HSE06 hybrid DFT gives La<sub>6</sub>InPbGe (P-6) a calculated band gap of 0.0 eV.
HSE06 hybrid DFT predicts that Ta<sub>4</sub>FeZn(101) surface (P4/mcc) (t<sub>film</sub> = 3.9 Å) has a calculated band gap of 0.0 eV.
r2SCAN meta-GGA gives Ru<sub>2</sub>CoNi<sub>3</sub>(11-20) surface (P3m1) (t<sub>film</sub> = 5.2 Å) a calculated band gap of 0.0 eV.
GGA-PBEsol gives CuBiSF<sub>2</sub>(110) surface (Cmcm) (t<sub>film</sub> = 7.3 Å) a calculated band gap of 2.1 eV.
HSE06 hybrid DFT gives IrPt<sub>8</sub>(110) surface (I4/mmm) (t<sub>film</sub> = 5.9 Å) a calculated band gap of 0.0 eV.
HSE03 predicts that HfSn<sub>2</sub>S<sub>2</sub>Se<sub>4</sub> (Cm) has a calculated band gap of 0.7 eV.
HISS gives LaNiO3 (C2/c) a calculated band gap of 0.0 eV. Experiment gives LaNiO3 (phase not stated) a band gap of 0 eV (metallic, no gap).
HSE06 hybrid DFT predicts that the (11-20) surface of In5NP2Sb2 (R3m) (8.4 Å film) has a calculated band gap of 1.0 eV.
PBEsol+DMFT gives Hf3RhAu2Al3 (P-62m) a calculated band gap of 0.0 eV.
N12 predicts that a sheet of Ac<sub>2</sub>SiBr<sub>2</sub> (P-3m1) (layer count 2) has a calculated band gap of 0.5 eV.
AM05 gives the (001) surface of AgCuF3 (Pnma) (5.5 Å film) a calculated band gap of 0.0 eV.
r2SCAN+D3(BJ) predicts that Ti<sub>2</sub>TaSi<sub>4</sub>Ge<sub>2</sub> (C2) has a calculated band gap of 0.0 eV.
GGA-PBEsol predicts that In<sub>2</sub>BP<sub>3</sub>(100) surface (I-4m2) (t<sub>film</sub> = 3.7 Å) has a calculated band gap of 0.4 eV.
r2SCAN+D3(BJ) predicts that HfSnS4 (C2/c) has a calculated band gap of 1.0 eV.
HSE06 hybrid DFT gives yttrium niobate (I4<sub>1</sub>/amd) a calculated band gap of 5.7 eV. Measurements on YNbO4 (C2/c) find a band gap of 4.1 eV (powder, absorption edge and luminescence excitation).
PBEsol+SOC predicts that a (0001) film of Ba (about 14 Å thick) has a calculated band gap of 0.0 eV.